Simulation summary

crystal	symmetry	system	theory	remark	cell volume per atom [Å3/atom]	lab value
AuSn2	I4/mmm	-	RPBE	-	25.1	AuSn2 (Pbca): volume = 23.72 Å³/atom (diffraction)
CsCl-type CsI	-	-	PET-OMAD-S (machine-learned potential)	-	45.6	volume = 47.62 Å³/atom (diffraction)
ZrPtSi	F-43m	-1% biaxial strain in the (001) plane	DFT-PBE	-	19.0	unstrained ZrPtSi (Pnma): volume = 16.17 Å³/atom (295 K, diffraction)
PdNi2In3	R3m	at 4 GPa	DFT (r2SCAN)	-	17.7	-
HfTaO4	P-4m2	-	MACE-MPA-0 (machine-learned potential)	-	10.9	-
tetragonal ZrO2	-	-0.8% biaxial strain in the (001) plane	rigid-ion Morse (force field)	doubtful	10.9	unstrained ZrO2 (P42/nmc): volume = 11.16 Å³/atom (diffraction)
LaTaO4	I-4m2	+1% uniaxial strain along [110]	optB88-vdW	-	16.5	unstrained LaTaO4 (Cmc21): volume = 13.72 Å³/atom (diffraction)
InGaP2	Pmn21	-1% uniaxial strain along [100]	DFT-PBEsol	-	22.5	-
Al8P3As5	Amm2	-	DFT (r2SCAN)	-	21.9	-
ZnSe	P4/nmm	+3% biaxial strain in the (001) plane	r2SCAN+D3(BJ)	-	22.3	unstrained ZnSe (F-43m): volume = 22.76 Å³/atom (diffraction)
SiGe	P3m1	at 1 GPa	PET-OMAD-S (machine-learned potential)	-	21.0	-
ScAlN2	C2/m	-	DFT-PBE	-	11.7	-
Ta2VC3	Immm	-	DFT (r2SCAN)	-	10.5	-
BaMg2	P63/mmc	-	PBE+D3(BJ)	doubtful: the cell isn't fully relaxed	32.7	volume = 34.04 Å³/atom (293 K, diffraction)
TaRuCoAl	P4mm	+0.75% biaxial strain in the (001) plane	PET-OMAD-S (machine-learned potential)	-	13.7	-
Pd6GeBi	R-3m	-1.5% biaxial strain in the (0001) plane	DFT-PBE	-	16.4	-
Hf9Ru4Ni	P63/mmc	-	DFT-PBE	-	18.9	-
Pb4SSe2Te	Pmm2	-	GFN1-xTB (tight binding)	doubtful: it relaxed to a cell whose proportions differ from the given one's by over 8%	27.3	-
Cu7GeSi	P3m1	-	DFT-PBE	-	12.5	-
SiSe2	P6222	-	DFT (LDA)	-	30.4	SiSe2 (Ibam): volume = 28.28 Å³/atom (diffraction)
TaSn2Se6	P-3m1	+3% biaxial strain in the (0001) plane	optB88-vdW	-	26.9	-
Co2Ni3Si10	Immm	-3% uniaxial strain along [100]	DFT (r2SCAN)	-	12.5	-
Cd3Zn2S3Se2	Cm	+2.25% uniaxial strain along [001]	DFT-PBEsol	-	23.9	-
GaS	P63/mmc	started as NiAs type	PBEsol+D3	-	17.2	-
Rh2Cu	I4/mcm	-	DFT-PBE	-	13.9	-
wurtzite CdS	-	-2.4% biaxial strain in the (11-20) plane	CHGNet 0.3.0 (machine-learned potential)	-	25.9	unstrained CdS (P63mc): volume = 25.12 Å³/atom (diffraction)
ScZrRu3Ni3	P-4m2	at 2.5 GPa	DFT (LDA)	-	13.2	-
ScInN2	Pmmm	-	DFT-PBEsol	-	11.9	-
Y2Sc2InGa2N7	Imm2	-	MACE-MPA-0 (machine-learned potential)	-	12.2	-
TaNb7N8	Fmm2	-	PET-OMat-S (machine-learned potential)	-	11.1	-
Ga2Al2SbAs3	R3m	-	DFT-PBE	-	25.1	-
In4NPAs2	Cm	+2.4% biaxial strain in the (001) plane	PET-OMAD-S (machine-learned potential)	-	24.5	-